Zn2Si2PAs3 in C2
functional: HSE
atomic volume: 21 Å³ per atom

Au3Cu in Pmmm
functional: PET-MAD-S 1.6 (machine-learned potential)
atomic volume: 16 Å³ per atom
observed: Au3Cu (Pm-3m): volume = 15.76 Å³/atom (diffraction)

Pt5Pd4 in Immm
functional: GGA-PBEsol
atomic volume: 15 Å³ per atom

SrZnCl4 in I41/a
functional: HSE
atomic volume: 26 Å³ per atom

Hf2MoGe2 in P4/mbm
functional: r²SCAN
atomic volume: 17 Å³ per atom

ZrCuSn in P63mc
functional: MACE-MPA-0 (machine-learned potential)
atomic volume: 19 Å³ per atom

HfVAu4 in P4/mmm
functional: GGA-PBEsol
atomic volume: 17 Å³ per atom

KYTe2 in R-3m
functional: r²SCAN
atomic volume: 36 Å³ per atom

Mn3WFe2B4 in Amm2
functional: SevenNet-l3i5 (machine-learned potential)
atomic volume: 9 Å³ per atom

SnGe2Se2Te in Cmc21
functional: HSE
atomic volume: 29 Å³ per atom

CdSiPAs in I212121
functional: PET-OMat-S+D3(BJ) (machine-learned potential)
atomic volume: 22 Å³ per atom

SiGe3S8 in I-42m
functional: r2SCAN+D3(BJ)
atomic volume: 22 Å³ per atom

HgPb2Br4 in C2/m
functional: r2SCAN+rVV10
atomic volume: 36 Å³ per atom

FeAl in Imma
functional: r²SCAN
atomic volume: 13 Å³ per atom
observed: FeAl (Pm-3m): volume = 12.32 Å³/atom (diffraction)

WMo2AlN4 in P3m1
functional: r²SCAN
atomic volume: 11 Å³ per atom

Rh2Ni2AsP in P4mm
functional: PET-OMat-S (machine-learned potential)
atomic volume: 13 Å³ per atom

Y4Si3GeO14 in P21
functional: HSE
atomic volume: 12 Å³ per atom

HfZr5B3N2 in Cm
functional: r²SCAN
atomic volume: 15 Å³ per atom

CuInSn2 in P4/mmm
functional: AM05
atomic volume: 22 Å³ per atom

Y5Bi4Sb in Immm
functional: MACE-MPA-0 (machine-learned potential)
atomic volume: 32 Å³ per atom

Sr2Sb in I4/mmm
functional: GGA-PBEsol
atomic volume: 36 Å³ per atom
observed: volume = 36.29 Å³/atom (diffraction)

A15 Ta3Sn
functional: HSE
atomic volume: 19 Å³ per atom
observed: volume = 18.36 Å³/atom (diffraction)

Ir2Cu2S5O in P1
functional: GGA-PBEsol
atomic volume: 16 Å³ per atom

Y2NiAl in P4/mmm
functional: GGA-PBEsol
atomic volume: 21 Å³ per atom

Ti2CuNiAl10 in Pm
functional: EAM (force field)
atomic volume: 16 Å³ per atom

Cs2PbF6 in P-3m1
functional: PET-MAD-S 1.6 (machine-learned potential)
atomic volume: 20 Å³ per atom

SbP3 in R3
functional: HSE
atomic volume: 23 Å³ per atom

thortveitite-type indium germanate in C2/m
functional: MACE-MPA-0 (machine-learned potential)
atomic volume: 13 Å³ per atom
observed: volume = 12.54 Å³/atom (diffraction)

NaAg11Sb4O16 in P2
functional: SevenNet-0 (machine-learned potential)
atomic volume: 15 Å³ per atom

Al2Ga4AsP5 in P1
functional: GGA-PBEsol
atomic volume: 21 Å³ per atom

Mo3PbO8 in Immm
functional: r²SCAN
atomic volume: 13 Å³ per atom

PtPd3Se8 in C2/m
functional: rVV10
atomic volume: 21 Å³ per atom